Simulation summary

1. C15 Laves phase TaV₂: DFT (LDA) volume 14 Å³/atom; vs measured: volume 15.29 Å³/atom (diffraction)
2. zirconium sulfide (ZrS₅) in Cmcm: rev-vdW-DF2 volume 22 Å³/atom
3. Ba3Pd2Cu in Pnma: r²SCAN+rVV10 volume 30 Å³/atom
4. α-germanium(II) telluride: r²SCAN+rVV10 volume 27 Å³/atom; vs measured: GeTe (Fm-3m): volume 26.81 Å³/atom (diffraction)
5. iron nickel phosphide (Fe₃NiP₂) in Pmc2₁: DFT (r2SCAN) volume 11 Å³/atom
6. cesium hafnium selenide (Cs₂HfSe₃) in Cmcm: r²SCAN+rVV10 volume 36 Å³/atom
7. Ag16Be8Sn8OTe32 in Cm, no spin: r²SCAN+rVV10 volume 29 Å³/atom
8. Li-Rh-Zn compound Li₅RhZn₂ in R3̄m: DFT (r2SCAN) volume 15 Å³/atom
9. Nb-Ni-Os compound NbNiOs in Cmcm: r²SCAN+rVV10 volume 14 Å³/atom
10. rock-salt cadmium monoxide: hybrid DFT (HSE06) volume 13 Å³/atom; vs measured: volume 12.95 Å³/atom (diffraction)
11. Sr4Sn11NbO16 in P1: DFT (r2SCAN) volume 18 Å³/atom
12. Cu₃SbTe₄ in I4̄2m: HSE06+D3 volume 27 Å³/atom
13. yttrium molybdenum oxide (Y₂MoO₆) in P2₁2₁2₁: r²SCAN+U volume 13 Å³/atom; vs measured: Y2MoO6 (C2/c): volume 12.70 Å³/atom (diffraction)
14. Ba-Pd compound BaPd₅ in P6/mmm: DFT (r2SCAN) volume 19 Å³/atom
15. thortveitite-type thulium pyrosilicate: hybrid DFT (HSE06) volume 13 Å³/atom; vs measured: volume 12.69 Å³/atom (293 K, diffraction)
16. calcium nitride (Ca₈N₅) in R3̄, spin-restricted: DFT (r2SCAN) volume 19 Å³/atom
17. spinel AgIn₅S₈: r²SCAN+rVV10 volume 23 Å³/atom
18. mercury gallium selenide (Hg₅Ga₂Se₈) in I4̄m2: r²SCAN+rVV10 volume 27 Å³/atom
19. CuGeAsSe in Pmn2₁: DFT (r2SCAN) volume 22 Å³/atom
20. β-nickelous oxalate: r²SCAN+rVV10 volume 10 Å³/atom
21. La-Co-Ga compound LaCo₃Ga₂ in P6/mmm: DFT (r2SCAN) volume 16 Å³/atom
22. Ag₂AlBS₄ in I4̄: DFT (r2SCAN) volume 19 Å³/atom
23. betaII-trilithium vanadate: DFT (r2SCAN) volume 10 Å³/atom; vs measured: volume 10.65 Å³/atom (diffraction)
24. Ga₂SeS₂ in I4₁md: r²SCAN+rVV10 volume 24 Å³/atom